Simulation summary

Ga4HfGeSi2O14 (Cm) was studied in DFT (PBEsol), where its calculated Eg^dir equals 2.879 eV. YRu3GaBi (P-6m2) was studied in SevenNet-l3i5 (machine-learned potential), where its compression modulus equals 138 GPa. Within DFT (PBE), ZrSiC2 (P3m1) (+2% uniaxial strain along [1-100]) is found to have a minimum optical phonon frequency ω_min at the Γ point (imaginary modes negative) of 38.22 1/cm. PdNi2 (P-3m1) was studied in PET-OMat-S (machine-learned potential) (remark: without LO-TO splitting), where its ω_max(Γ) equals 265 1/cm. Within PET-MAD-S 1.6+D3(BJ) (machine-learned potential), lanthanum orthoniobate (LaNbO4) (No. 88) (biaxially strained by +0.5% in the (001) plane) is found to have a volume per atom of 14.0 Å3/atom. In experiments on unstrained LaNbO4 (C2/c), the volume is 13.95 Å³/atom (diffraction). barium indium niobate (Ba2InNbO6) (No. 123) was studied in DFT (PBEsol), where its compression modulus equals 148 GPa. Within DFT (PBEsol), MnTi2O4 (No. 227) ([110] axis strained uniaxially by +1%) is found to have a volume per atom of 10.9 Å3/atom. In6AlAs5Sb2 (No. 8) (+1% uniaxial deformation along [010], cell otherwise fixed) was studied in DFT (PBEsol), where its mean nearest-neighbor separation equals 2.623 angstrom, its smallest first-neighbour distance of antimony equals 2.675 angstrom and its largest Sb–ligand distance in the first coordination shell equals 2.814 angstrom. Within SevenNet-l3i5 (machine-learned potential), Ni3Sn (No. 59) is found to have a volume per atom of 12.9 Å3/atom. Experiment gives Ni3Sn (Fm-3m) a volume of 13.37 Å³/atom (diffraction). AsRuO3 (No. 160) (biaxially strained by -1.6% in the (0001) plane) was studied in PET-MAD-S 1.6 (machine-learned potential), where its volume per atom equals 13.2 Å3/atom. Within revPBE, TiNbGe2Si2 (No. 5) (biaxially strained by -0.8% in the (100) plane) is found to have an average DOS within approximately ±0.2 eV of the Fermi level of 0.286 states/eV per atom. InGaAsP (No. 26) was studied in DFT (PBE), where its volume per atom equals 25.0 Å3/atom. Ta5NbN3 (No. 8) (biaxially strained by +1% in the (001) plane) was studied in r2SCAN meta-GGA, where its a-axis length equals 5.340 angstrom, its unit-cell parameter b equals 9.267 angstrom, its c-axis lattice parameter equals 4.901 angstrom, its D_calc equals 14.24 g/cm3, its mean nearest-neighbor separation equals 2.155 angstrom and its smallest first-neighbour distance of nitrogen equals 2.149 angstrom. Within PET-OMat-S (machine-learned potential), CaPd2P2 (No. 139) is found to have a ΔEf of -0.86 eV atom⁻¹. Within r2SCAN meta-GGA, cobalt monoboride (CoB) (No. 62) (pressure: 20 GPa) is found to have a melting temperature Tm of 2281 K. Experimentally, CoB (orthorhombic, Pnma) at ambient pressure has a melting point of 1460 °C. Within PET-MAD-S 1.6+D3(BJ) (machine-learned potential), Ca2H2ClBr (No. 99) is found to have a compression modulus of 35 GPa. Within DFT (PBEsol), CsCl-type ZnTi is found to have a shear modulus (VRH average) of 50.42 GPa, a Hill-averaged Young's modulus of 133.5 GPa, a C11 of 145.7 GPa, a C12 of 116.8 GPa, a C44 of 108.2 GPa and an isotropic Poisson ratio (VRH) of 0.324. Within MACE-MPA-0 (machine-learned potential), ordered K0.5Li0.5Au (No. 123) (pressure: 2 GPa) is found to have a volume per atom of 21.1 Å3/atom. WPt (No. 123) was studied in DFT (PBEsol), where its average DOS within approximately ±0.2 eV of the Fermi level equals 0.718 states/eV per atom and its average vF equals 4.752 10⁵ m/s. A nanosheet of MoSSe was studied in HSE06@PBE, where its calculated Eg^dir equals 2.269 eV. Mo4IrPt2Ag (No. 25) was studied in DFT (PBEsol), where its average DOS within approximately ±0.2 eV of the Fermi level equals 0.703 states/eV per atom. Within DFT-LDA, ReSSe (P-1) (remark: doubtful) is found to have an electron effective mass m* of 0.72 mₑ. Fe3RhN (No. 221) (biaxially strained by -0.8% in the (111) plane) was studied in DFT-LDA, where its volume per atom equals 10.1 Å3/atom. Within BLYP, aluminium monoxycarbide (Al2CO) (No. 216) (remark: doubtful: it includes the strain energy of another functional's geometry) is found to have an energy relative to the ordered R3m structure of 1.973 meV atom⁻¹. TlAlPAs (No. 156) was studied in MACE-MPA-0 (machine-learned potential), where its C44 equals 18.62 GPa. Within PET-OMat-S (machine-learned potential), WSiC2 (No. 156) ([11-20] axis strained uniaxially by -0.5%) is found to have a volume per atom of 11.6 Å3/atom. Within GW (G0W0 from PBE), monoclinic zirconium oxide is found to have a calculated band gap of 5.11 eV. When it is measured, the band gap is 5.5 eV. Sc2YGa3N6 (Cm) was studied in PBE0+D3(BJ), where its calculated band gap equals 2.68 eV. LaBiAl2O6 (Fm-3m) (on the lattice of LaYAl2O6) was studied in DFT (PBEsol), where its mean nearest-neighbor separation equals 2.018 angstrom and its mean Bi-site bond distance (CN = 12) equals 2.635 angstrom. iron palladium (FePd) (No. 221) (pressure: 3 GPa) was studied in EAM (force field) (remark: not the ground state), where its volume per atom equals 12.9 Å3/atom. Within PET-OMAD-S (machine-learned potential), Hf2TaC3 (No. 164) is found to have a C44 of 207.5 GPa, an isotropic Poisson ratio (VRH) of 0.223, a longitudinal sound velocity vl (polycrystalline) of 5.995 km/s, a polycrystalline transverse sound velocity of 3.580 km/s and an elastic-constant Debye temperature TD of 519.1 K. A nanosheet of GeSb2S2Te2 (both in-plane lattice constants changed by -0.8%) was studied in rVV10 (remark: without LO-TO splitting), where its ω_max(Γ) equals 237 1/cm.